MnAsO4·H2O (C2/c): calculated and measured properties

Volume
- expt.: 9.94 Å³/atom (4 K, diffraction)
- calculated, r²SCAN: 10.65 Å³/atom
- calculated, r2SCAN+rVV10: 10.44 Å³/atom
- calculated, r2SCAN+U+rVV10: 10.46 Å³/atom
- calculated, r2SCAN+U: 10.68 Å³/atom
- calculated, GGA-PBEsol: 10.57 Å³/atom